First-principles data

We ran PBE on rock-salt hafnium nitride (Fm-3m) and found that its single-crystal elastic constant C44 is 116.4 GPa, its isotropic Poisson ratio (VRH) is 0.259, its longitudinal acoustic velocity (polycrystalline average) is 5.915 km/s, its polycrystalline transverse sound velocity is 3.372 km/s and its Debye temperature from elastic wave velocities is 492.1 K. Experimentally, it has a C44 of 150 GPa (rock salt), a Poisson's ratio of 0.25 (cubic) and a Debye temperature of 291 K (NaCl type, 298 K, diffraction, X-ray Debye-Waller factors).

When the Co-Ni-Cu compound CoNiCu (P3m1) is calculated with PET-OMat-S (machine-learned potential), the single-crystal elastic constant C44 is 62.77 GPa, the isotropic Poisson ratio (VRH) is 0.313, the longitudinal acoustic velocity (polycrystalline average) is 5.551 km/s, the polycrystalline transverse sound velocity is 2.895 km/s and the Debye temperature from elastic wave velocities is 432.0 K.

When InGa3Al2N6 (indium gallium aluminum nitride) (P3m1) is calculated with PET-OMAD-S (machine-learned potential), the single-crystal elastic constant C44 is 75.67 GPa.

When Ga3PAsSb (P3m1) is calculated with PET-OMAD-S (machine-learned potential), the single-crystal elastic constant C44 is 31.20 GPa, the isotropic Poisson ratio (VRH) is 0.262, the empirical-model Hv is 5.221 GPa, the longitudinal acoustic velocity (polycrystalline average) is 4.573 km/s, the polycrystalline transverse sound velocity is 2.598 km/s and the Debye temperature from elastic wave velocities is 299.8 K.

When wurtzite indium arsenide is calculated with LDA, the single-crystal elastic constant C44 is 22.27 GPa.

We ran r2SCAN+rVV10 on Pd (Fm-3m) and found that its single-crystal elastic constant C44 is 69.98 GPa. As measured, it has a C44 of 71.7 GPa (at room temperature, on a single crystal).

We ran WC on Y2AuO4 (yttrium gold oxide) (I4/mmm) and found that its single-crystal elastic constant C44 is 0.66 GPa.

When CsHgSb (cesium mercury antimonide) (P63/mmc) is calculated with PET-MAD-S 1.6+D3(BJ) (machine-learned potential), the single-crystal elastic constant C44 is 11.22 GPa, the isotropic Poisson ratio (VRH) is 0.228, the longitudinal acoustic velocity (polycrystalline average) is 2.606 km/s, the polycrystalline transverse sound velocity is 1.547 km/s and the Debye temperature from elastic wave velocities is 149.5 K.